Calculated properties

Tl4OF2 (space group I-42d) by r2SCAN+rVV10 -> net spin moment 0.00 μB/atom
Mn3B10 (space group P2/m) by r2SCAN (remark: the magnetic order is undecided) -> net spin moment 0.05 μB/atom
Sn2InI5 (space group I4/mcm) by HSE06 -> computed minimum direct band gap 1.99 eV
In4IrI (space group P4/nbm), no spin by r2SCAN -> formation energy per atom -0.14 eV atom⁻¹
BaSrH3Cl (space group P3m1) by r2SCAN+rVV10 -> net spin moment 0.00 μB/atom
Be28Al3C14N3 (space group Imm2), compare: mixture by LDA -> volume in the local-density approximation 6.99 Å3/atom, E_form calculated within the LDA -0.443 eV atom⁻¹
PbPu3 (space group Pm-3m) by r2SCAN -> formation energy per atom -0.47 eV atom⁻¹
LiOH·H2O (space group Pm) by r2SCAN+D4 -> density 1.56 g cm⁻³ [expt.: LiOH(H2O) (monoclinic, C2/m): density 1510 kg/m³ (298 K)]
LiAlGe (space group F-43m) by r2SCAN -> shear modulus G 59 GPa, elastic modulus 134 GPa
CuSiB6S2 (space group C2/m) by r2SCAN+rVV10 -> net spin moment 0.00 μB/atom
CuCsF3 (space group C2/c), bands: r2scan by r2SCAN -> frontier d-band width W 0.18 eV, magnitude of the largest tight-binding hopping matrix element of the frontier d bands 0.016 eV, on-site energy spread within the frontier d manifold 0.00 eV
WHfC2 (space group P6_3/mmc), no spin by r2SCAN -> formation energy per atom -0.61 eV atom⁻¹
Al3CoO6 (space group R3) by r2SCAN -> B0 259 GPa
YbSbO4 (space group I4_1/amd) by the free ion's multiplets -> effective magnetic moment of the free f ion at 300 K 4.5 Bohr magnetons
Be2BaAs2 (space group I4/mcm) by r2SCAN -> density 4.28 g cm⁻³, decomposition energy (negative if stable) 58 meV atom⁻¹, E_coh per atom 3.80 eV atom⁻¹
Ga2Sc3Si (space group Cmcm) by r2SCAN -> volume 19.3 Å3/atom
Co2Nd2SiC (space group Immm) by PBE (remark: 4f levels left out) -> computed electronic band gap 0.00 eV
SnTl2S3 (space group C2/m) by r2SCAN+rVV10 -> volume 27.1 Å3/atom [expt.: volume 27.15 Å³/atom (diffraction)]
KAg3Cd(CN)6 (space group P312) by r2SCAN -> density 3.10 g cm⁻³, decomposition energy (negative if stable) 310 meV atom⁻¹, E_coh per atom 4.79 eV atom⁻¹
Sc3LaBa2O8 (space group P4/mmm) by PBE -> volume 15.1 Å3/atom
SrBe2TiO5 (space group R3m) by r2SCAN -> computed electronic band gap 3.63 eV
Sn2FeNaO6 (space group Pm) by r2SCAN+U -> computed electronic band gap 1.71 eV
FeNa2Cl4 (space group Pbam) by r2SCAN+U+rVV10 -> net spin moment 0.00 μB/atom
FeMnC (space group P2/m) by r2SCAN -> formation energy per atom 0.04 eV atom⁻¹
ReKCl4 (space group P4/mmm) by r2SCAN -> volume 31.8 Å3/atom
VCsBr3 (space group P6_3/mmc) by PBE -> site magnetic moment (max.) 2.39 Bohr magnetons, magnetic polarization J 0.00 T, energy gain of the FM state over the most stable alternative spin configuration -147 meV per magnetic atom [expt.: ordered moment 1.8 μB (CsNiCl3 type, for V, extrapolated to 0 K, neutron diffraction)]
TiAlLaBaO6 (space group F-43m) by r2SCAN -> volume 11.8 Å3/atom
Ti3La4O12 (space group R-3) by r2SCAN -> net spin moment 0.00 μB/atom
rosiaite-type strontium metaantimonate by r2SCAN -> density 5.42 g cm⁻³, decomposition energy (negative if stable) -104 meV atom⁻¹, E_coh per atom 4.74 eV atom⁻¹
RuMg7Tb2 (space group P4/mmm) by PBEsol -> density 4.26 g cm⁻³, DOS at EF 0.43 per eV per atom
Ca2Cr2Si2C (space group I4/mmm) by r2SCAN+rVV10 -> formation energy per atom -0.33 eV atom⁻¹
Cs2ThO3 (space group Cmc21) by r2SCAN+rVV10 -> volume 24.6 Å3/atom